We ran M06 on InGaAl2P2Sb2 [P2, no. 3] (-1.2% biaxial strain in the (001) plane) and found that its calculated minimum direct band gap is 1.467 eV.
When BaSrMgMoO6 [F-43m, no. 216] (at 15 GPa) is calculated with HSE06, the calculated minimum direct band gap is 3.629 eV.
When SrNi2Si2N [I4/mmm] (+1% uniaxial strain along [100]) is calculated with r²SCAN (remark: without LO-TO splitting), the highest Γ-point phonon frequency is 943 cm^-1.
We ran MS0 on TaV5C3 [R3, no. 146] and found that its DOS within ~0.2 eV of E_F is 0.400 states/eV per atom.
We ran r2SCAN+D3(BJ) on 3R-molybdenum(IV) selenide and found that its lowest optical-branch frequency at the BZ center (negative for an imaginary mode) is 170.8 cm^-1.
We ran r²SCAN on InGa3N4 [P-4m2, no. 115] and found that its lowest optical-branch frequency at the BZ center (negative for an imaginary mode) is 110.1 cm^-1, its lattice thermal conductivity at 300 K, averaged over x, y and z is 90.83 W/m-K, its lattice contribution to the thermal conductivity normal to the c axis at 300 K is 105.7 W/m-K, its phonon thermal conductivity along the c-axis at 300 K is 61.00 W/m-K and its κ_l,avg (300 K, no isotope scattering) is 104.1 W/m-K. In experiments on In0.25Ga0.75N (alloy, P63mc), the thermal conductivity is 2.8 W/(m K) (film, 608 nm, 295 K, time-domain thermoreflectance).
We ran PBEsol on Cs2Be2Br5Cl [Cm, no. 8] and found that its mean high-frequency relative permittivity is 2.920 and its orientationally averaged refractive index in the long-wavelength limit is 1.709.
We ran LDA on CsRbK2OI2 [I4mm, no. 107] and found that its effective mass of electrons is 0.31 m₀.
We ran vdW-DF3-opt1 on Sc3Sn [P63/mmc, no. 194] (on the lattice of Ti3Sn) and found that its DOS within ~0.2 eV of E_F is 1.540 states/eV per atom.
We ran r²SCAN on In2SnBi2 [C2/m] (remark: doubtful) and found that its DOS within ~0.2 eV of E_F is 0.354 states/eV per atom.
We ran WC on MnCoPtNi [Pmmm, no. 47] (-0.75% biaxial strain in the (001) plane) and found that its net spin moment is 1.4 Bohr magnetons per atom.
When BaCuSi2 [R-3m] is calculated with HSE06 (remark: doubtful), the ⟨v_F⟩ is 6.479 10⁵ m/s.
When Sr2CdO3 [Imm2, no. 44] is calculated with SevenNet-l3i5 (machine-learned potential) (remark: without LO-TO splitting), the highest Γ-point phonon frequency is 437 cm^-1.
We ran HSE06 on Ni3Sn [I4/mmm, no. 139] (remark: doubtful: it includes the strain energy of another functional's geometry) and found that its formation energy from the elements is -0.2 eV atom⁻¹. When Ni3Sn (MgCd3 type, P63/mmc) is measured, the formation enthalpy is -24.6 kcal/mol (298 K).
We ran PBEsol on CaCd2Zn2Te5 [R3m, no. 160] (-1.5% uniaxial strain along [0001]) and found that its E_strained − E_unstrained is 1.341 meV per atom and its σ (uniaxial, tension positive) is -0.859 GPa.
We ran r²SCAN on NaAg3SnSe4 [P-43m, no. 215] and found that its ρ is 4.801 g/cm3, its average nearest-neighbour interatomic distance is 2.669 Å, its lattice parameter a is 6.465 Å and its average distance from the Sn site to its 4 nearest neighbors is 2.560 Å.